First-principles data

We ran r²SCAN on Cd2HgS2Se (space group Imm2) and found that its V/N is 26.8 A^3/atom.

We ran r2SCAN+D3(BJ) on C14H12N2Se4 (space group P-1) (at 2 GPa) and found that its V/N is 10.6 A^3/atom.

We ran GGA-PBEsol on Cd3Zn3SeTe5 (space group P3m1) and found that its V/N is 29.8 A^3/atom.

We ran Stillinger-Weber (force field) on Zn3HgS2Se2 (space group R3m) and found that its V/N is 22.7 A^3/atom.

When ScNb4Fe5 (space group P4/mmm) is calculated with WC, the V/N is 14.1 A^3/atom.

We ran DFT-LDA on Ir2PtGa3 (space group P4/mmm) and found that its V/N is 13.9 A^3/atom.

When PdN2F14 (space group I4/m) (under biaxial strain of +3% in the (001) plane) is calculated with PET-OMAD-S+D3(BJ) (machine-learned potential), the V/N is 13.5 A^3/atom.

When unstrained NaBeAs (P63/mmc) is measured, the volume is 18.85 Å³/atom (diffraction). When NaBeAs (space group P63/mmc) (+2% biaxial strain in the (10-10) plane) is calculated with PET-OMAD-S (machine-learned potential), the V/N is 19.2 A^3/atom.

When Sc2Si4O11 (space group P-1) (under 6 GPa pressure) is calculated with DFT-LDA (remark: doubtful: it relaxed to a cell whose proportions differ from the given one's by over 8%), the V/N is 11.6 A^3/atom.

When Mg2AgAu3Cd10 (space group Cm) is calculated with r²SCAN, the V/N is 20.3 A^3/atom.

When NiPtO4 (space group P-3m1) (uniaxial [0001] strain of -1%) is calculated with rVV10, the V/N is 11.0 A^3/atom.

Experimentally, Mn2GeSe4 (Pnma) has a volume of 23.35 Å³/atom (diffraction). When Mn2GeSe4 (space group I-42m) is calculated with PET-OMat-S (machine-learned potential) (remark: doubtful: it relaxed to a cell whose proportions differ from the given one's by over 8%), the V/N is 27.4 A^3/atom.

When Nb6FeBi2 (space group P-62m) is calculated with r2SCAN+rVV10, the V/N is 18.7 A^3/atom.

We ran GGA-PBEsol on Al2GaP2As (space group I4mm) (under biaxial strain of +0.5% in the (110) plane) and found that its V/N is 17.0 A^3/atom.

We ran TM on VFeCoGe (space group P4mm) and found that its V/N is 11.7 A^3/atom.

When IrTl2SbO8 (space group Cmmm) is calculated with MACE-MPA-0 (machine-learned potential), the V/N is 13.7 A^3/atom.

We ran PET-OMat-S (machine-learned potential) on In2Al5P3As4 (space group R3m) (under 3 GPa pressure) and found that its V/N is 22.9 A^3/atom.

When LaBiO4 (space group C2/c) is calculated with HSE, the V/N is 14.7 A^3/atom.

We ran MACE-MPA-0 (machine-learned potential) on TlKIn2O2 (space group Cm) and found that its V/N is 23.8 A^3/atom.

In experiments on unstrained C2H8FN4O4P (Cc), the volume is 9.40 Å³/atom (120 K, diffraction). We ran rVV10 on C2H8FN4O4P (space group Cc) (uniaxial [001] strain of -1.5%) (remark: doubtful: the cell isn't fully relaxed) and found that its V/N is 9.3 A^3/atom.

We ran PET-OMat-S (machine-learned potential) on CrIr3 (space group Pm-3m) and found that its V/N is 13.9 A^3/atom.

When RuIn2 (space group P4/mmm) is calculated with MACE-MPA-0 (machine-learned potential), the V/N is 21.6 A^3/atom.

We ran DFT-LDA on HfTi2N3 (space group C2/m) (+0.5% biaxial strain in the (010) plane) and found that its V/N is 10.0 A^3/atom.

When Nb4Pt5Pd (space group P4/mmm) is calculated with GGA-PBEsol, the V/N is 15.6 A^3/atom.

When NiAg3Al3 (space group R3m) is calculated with r²SCAN, the V/N is 15.5 A^3/atom.

When CaPbHgO2Cl2 (space group Cm) is calculated with MACE-MPA-0 (machine-learned potential), the V/N is 21.8 A^3/atom.

We ran rev-vdW-DF2 on TaReTe4 (space group Pmmn) and found that its V/N is 25.8 A^3/atom.

Experiment gives unstrained HgO (Imm2) a volume of 16.13 Å³/atom (diffraction). We ran rev-vdW-DF2 on hexagonal mercuric oxide (under biaxial strain of -1.5% in the (10-10) plane) and found that its V/N is 16.4 A^3/atom.

When CaSnF6 (space group Fm-3m) is calculated with r²SCAN, the V/N is 18.8 A^3/atom.

Experimentally, AgBiS2 (P-3m1) has a volume of 22.79 Å³/atom (diffraction). When AgBiS2 (silver bismuth sulfide) (space group R3m) is calculated with HSE, the V/N is 27.5 A^3/atom.

When KPtO6I (space group P312) is calculated with GGA-PBEsol, the V/N is 15.6 A^3/atom.

As measured, HfMo2 (Fd-3m) has a volume of 17.90 Å³/atom (diffraction). We ran HISS on C15 HfMo2 and found that its V/N is 17.7 A^3/atom.